{"formula": "cubic NaWO3", "xc": "r2SCAN", "volume [Å³/atom]": 12, "measured": "volume 11.50 Å³/atom (diffraction)"}
{"formula": "tetragonal YNi4P3", "sg": "P4/mmm, tetragonal", "xc": "r2SCAN", "volume [Å³/atom]": 13}